First-principles data

InGaS3 (space group Cmc21), -3% uniaxial strain along [100], other dimensions held / HSE06+D3(BJ) (remark: without LO-TO splitting) / highest-frequency Γ mode without LO–TO splitting: 414 cm^-1
cubic Fe3V (space group Pm-3m), -0.5% uniaxial strain along [111] / CHGNet 0.3.0 (machine-learned potential) (remark: without LO-TO splitting) / highest-frequency Γ mode without LO–TO splitting: 254 cm^-1
orthorhombic PtAuRuTi (space group Pmmm) / DFT-PBEsol (remark: without LO-TO splitting) / highest-frequency Γ mode without LO–TO splitting: 218 cm^-1
tetragonal Ga3Ni2Co (space group P4/mmm), at 8 GPa / DFT-r2SCAN (remark: without LO-TO splitting) / highest-frequency Γ mode without LO–TO splitting: 259 cm^-1
BeHg2Zn2Se5 (space group I-4m2), +2.4% uniaxial strain along [100] / DFT-HSE06 (remark: without LO-TO splitting) / highest-frequency Γ mode without LO–TO splitting: 470 cm^-1
rhombohedral ScBiSbInO6 (space group R3), at 2 GPa / DFT-PBEsol (remark: without LO-TO splitting) / highest-frequency Γ mode without LO–TO splitting: 651 cm^-1
tetragonal AlTi2Si (space group P4/mmm) / DFT-PBEsol (remark: without LO-TO splitting) / highest-frequency Γ mode without LO–TO splitting: 357 cm^-1
tetragonal InZrY (space group I4mm) / MACE-MPA-0 (machine-learned potential) (remark: without LO-TO splitting) / highest-frequency Γ mode without LO–TO splitting: 137 cm^-1
monoclinic Zn3Sr2BaO6 (space group C2), at 3 GPa / DFT-PBEsol (remark: without LO-TO splitting) / highest-frequency Γ mode without LO–TO splitting: 649 cm^-1
tetragonal CoFeTa4 (space group I422) / EAM (force field) (remark: without LO-TO splitting) / highest-frequency Γ mode without LO–TO splitting: 304 cm^-1
tetragonal LiCsSe (space group P4/nmm) / DFT (LDA) (remark: without LO-TO splitting) / highest-frequency Γ mode without LO–TO splitting: 359 cm^-1
orthorhombic Ni5Ti (space group Cmmm), -3% uniaxial strain along [001], other dimensions held / MACE-MPA-0 (machine-learned potential) (remark: without LO-TO splitting) / highest-frequency Γ mode without LO–TO splitting: 282 cm^-1
tetragonal AuTi2Hf (space group P4/mmm) / HISS (remark: without LO-TO splitting) / highest-frequency Γ mode without LO–TO splitting: 247 cm^-1
orthorhombic GaPd (space group Pnma), on the lattice of PdSn / DFT-r2SCAN (remark: without LO-TO splitting) / highest-frequency Γ mode without LO–TO splitting: 135 cm^-1
rhombohedral NaYOS (space group R-3m), on the lattice of YAgOS / DFT-r2SCAN (remark: without LO-TO splitting) / highest-frequency Γ mode without LO–TO splitting: 529 cm^-1
hexagonal InKO2 (space group P63/mmc), +2% biaxial strain in the (11-20) plane / DFT (LDA) (remark: without LO-TO splitting) / highest-frequency Γ mode without LO–TO splitting: 507 cm^-1
Ni2Ge (space group P63/mmc), +2% biaxial strain in the (0001) plane, other dimensions held / DFT-PBEsol (remark: without LO-TO splitting) / highest-frequency Γ mode without LO–TO splitting: 266 cm^-1
cubic Hf3N4 (space group I-43d), +1.5% uniaxial strain along [110] / DFT-HSE06 (remark: without LO-TO splitting) / highest-frequency Γ mode without LO–TO splitting: 706 cm^-1
Ga6PSb5 (space group P3m1) / DFT-r2SCAN (remark: without LO-TO splitting) / highest-frequency Γ mode without LO–TO splitting: 344 cm^-1
hexagonal ZnNiBa (space group P-6m2) / DFT-PBEsol (remark: without LO-TO splitting) / highest-frequency Γ mode without LO–TO splitting: 186 cm^-1
tetragonal In3HgBa (space group I-4m2) / DFT-r2SCAN (remark: without LO-TO splitting) / highest-frequency Γ mode without LO–TO splitting: 154 cm^-1
triclinic CdAgLiSiSe3Te (space group P1) / MACE-MPA-0 (machine-learned potential) (remark: without LO-TO splitting) / highest-frequency Γ mode without LO–TO splitting: 362 cm^-1
tetragonal WTi2 (space group I4/mmm), -1.5% biaxial strain in the (001) plane / DFT-HSE06 (remark: without LO-TO splitting) / highest-frequency Γ mode without LO–TO splitting: 278 cm^-1
Ga5As4Sb (space group I-4m2) / PET-MAD-S 1.6 (machine-learned potential) (remark: without LO-TO splitting) / highest-frequency Γ mode without LO–TO splitting: 273 cm^-1
tetragonal Ba2SiO4 (space group I4/mmm) / DFT-PBEsol (remark: without LO-TO splitting) / highest-frequency Γ mode without LO–TO splitting: 671 cm^-1 [measured: Ba2SiO4 (Pnma): highest zone-centre phonon = 910 cm⁻¹ (powder, Raman)]
RbHgAuS2 (space group Cmme) / MACE-MPA-0 (machine-learned potential) (remark: without LO-TO splitting) / highest-frequency Γ mode without LO–TO splitting: 327 cm^-1
Li4AgNI2 (space group Immm) / rev-vdW-DF2 (remark: without LO-TO splitting) / highest-frequency Γ mode without LO–TO splitting: 595 cm^-1
half-Heusler YPdSb (space group F-43m) / DFT-PBEsol (remark: without LO-TO splitting) / highest-frequency Γ mode without LO–TO splitting: 179 cm^-1
2H graphite (C) / rVV10 (remark: without LO-TO splitting) / highest-frequency Γ mode without LO–TO splitting: 1567 cm^-1 [measured: highest zone-centre phonon = 1588 cm⁻¹ (graphite, E1u infrared-active mode, infrared spectroscopy)]
tetragonal FeRh2Hf (space group P4/mmm) / HSE12 (remark: not the ground state; doubtful: the cell isn't fully relaxed; without LO-TO splitting) / highest-frequency Γ mode without LO–TO splitting: 234 cm^-1
tetragonal Al2GeS (space group I-42d), -1.5% biaxial strain in the (110) plane / DFT (LDA) (remark: without LO-TO splitting) / highest-frequency Γ mode without LO–TO splitting: 403 cm^-1
rhombohedral CrY2N (space group R-3m), +1.5% biaxial strain in the (0001) plane / DFT-HSE06 (remark: without LO-TO splitting) / highest-frequency Γ mode without LO–TO splitting: 345 cm^-1